DFT results

PBE predicts that LaO<sub>8</sub>ScTa<sub>2</sub> [Cm, #8] has a calculated lowest direct bandgap of 3.795 eV. LDA gives germanium-III a calculated lowest direct bandgap of 0.173 eV. WC predicts that GaInO<sub>6</sub>Y<sub>2</sub> [P-6m2, #187] has a calculated lowest direct bandgap of 2.564 eV. PBE0 gives LiBSe2 [Cm] (remark: doubtful: the step to a band edge, which was taken from another method's bands, may not hold here) a calculated lowest direct bandgap of 1.865 eV. GW (G₀W₀@PBEsol) predicts that zinc-blende AlAs [F-43m] has a calculated lowest direct bandgap of 2.930 eV. When it is measured, the smallest direct gap is 3.0 eV (300 K). PBEsol gives ordered W<sub>0.5</sub>Mo<sub>0.5</sub>O<sub>3</sub> [P4/n, #85] (uniaxially strained by +2% along [100], zero transverse strain) a calculated lowest direct bandgap of 0.558 eV. PBE gives KSbSe<sub>2</sub> [P2/c, #13] (under biaxial strain of -3% in the (100) plane) a calculated lowest direct bandgap of 1.138 eV. HSE06@PBE gives GeN<sub>4</sub>Pb<sub>2</sub>Si [P3m1, #156] (under biaxial strain of -1% in the (0001) plane) a calculated lowest direct bandgap of 2.124 eV. PBEsol predicts that GaAl4Sb5 [Imm2] (+2% uniaxial strain along [010], other dimensions held) has a calculated lowest direct bandgap of 0.879 eV. In experiments on Al0.8Ga0.2Sb (alloy, F-43m), the band gap is 1.49 eV (300 K, cast ingot, p-type 8.6e17 to 2.8e18 cm-3, optical). GW (G₀W₀@PBEsol) predicts that ordered AlP<sub>0.5</sub>As<sub>0.5</sub> [R3m, #160] (under biaxial strain of +1% in the (0001) plane) has a calculated lowest direct bandgap of 2.895 eV. TPSS gives cuprite (red copper oxide) a calculated lowest direct bandgap of 0.536 eV. Experiment gives Cu2O (Pn-3m) a band gap of 2.0 eV (cuprite). RPBE gives BST 50/50 [P4/mmm, #123] a calculated lowest direct bandgap of 1.986 eV. In experiments on BaSrTi2O6 (alloy, Pm-3m), the smallest direct gap is 3.96 eV (film, optical transmittance). vdW-DF-cx gives CsPbF3 [R3c] a calculated lowest direct bandgap of 3.369 eV. HSEsol predicts that Al<sub>4</sub>BN<sub>6</sub>Sc [P3m1, #156] (under an applied pressure of 1.5 GPa) has a calculated lowest direct bandgap of 3.538 eV. PBE predicts that Hg<sub>2</sub>S<sub>3</sub>SeZn<sub>2</sub> [Pmm2, #25] (-0.8% [100] uniaxial strain) has a calculated lowest direct bandgap of 0.280 eV. HSEsol gives Sn4SSeTe2 [P2/m] (in the Pb4SSeTe2 lattice) a calculated lowest direct bandgap of 0.230 eV. GW (G₀W₀@LDA) gives zinc silicon nitride [P3m1, #156] (+0.5% [0001] uniaxial strain) a calculated lowest direct bandgap of 2.006 eV. PBE0 predicts that fluorite-type SiO2 [Fm-3m] has a calculated lowest direct bandgap of 4.331 eV. Experimentally, SiO2 (P42/mnm) has an optical gap of 8.75 eV (single crystal, 290 K, optical absorption threshold). PBEsol+D3(BJ) predicts that Al4SbAs3 [P-43m] (+3% uniaxial strain along [001]) has a calculated lowest direct bandgap of 0.540 eV. LDA predicts that MoWS4 [P-6m2] (+0.5% biaxial strain in the (0001) plane) has a calculated lowest direct bandgap of 1.492 eV. In the lab, unstrained Mo0.5W0.5S2 (alloy, P63/mmc) shows a smallest direct gap of 1.86 eV (300 K, A exciton transition energy, exciton binding not added). PBE predicts that Ba<sub>2</sub>LaO<sub>6</sub>Ta [R-3, #148] has a calculated lowest direct bandgap of 3.773 eV. HSE06@PBE gives a two-dimensional (2D) nanosheet of ordered W<sub>0.5</sub>Mo<sub>0.5</sub>Te<sub>2</sub> (in-plane strain: +2%, biaxial) a calculated lowest direct bandgap of 1.449 eV. LDA predicts that HfGeO4 [Pmmm] (at 5 GPa) has a calculated lowest direct bandgap of 1.142 eV. HSE06@PBE gives CdO<sub>4</sub>SiZn [Imma, #74] a calculated lowest direct bandgap of 2.789 eV. PBE0@PBE predicts that a two-dimensional (2D) nanosheet of arsenious sulfide has a calculated lowest direct bandgap of 2.573 eV. PBE gives Al<sub>2</sub>GaInN<sub>4</sub> [Cm, #8] a calculated lowest direct bandgap of 1.764 eV. r2SCAN gives GaAlN2 [P4/mmm] a calculated lowest direct bandgap of 2.790 eV. PBEsol+D3 gives GeSe<sub>6</sub>Sn<sub>2</sub> [P-31m, #162] a calculated lowest direct bandgap of 0.697 eV. GW (G₀W₀@LDA) gives lead monosulfide [Fm-3m, #225] (at the lattice parameters of PbSe) a calculated lowest direct bandgap of 1.164 eV. Experiment gives unstrained PbS (rocksalt, Fm-3m) a smallest direct gap of 0.41 eV (300 K). PBE gives zinc metagermanate [C2/c, #15] a calculated lowest direct bandgap of 2.285 eV. LDA gives w-BN [P63mc] (+2.4% uniaxial strain along [1-100]) a calculated lowest direct bandgap of 7.769 eV. In the lab, BN (hexagonal (h-BN), P63/mmc) shows a smallest direct gap of 6.4 eV (film, 300 K, photocurrent spectroscopy). HSE06 predicts that As<sub>2</sub>O<sub>6</sub>Pb [P-31m, #162] has a calculated lowest direct bandgap of 4.099 eV.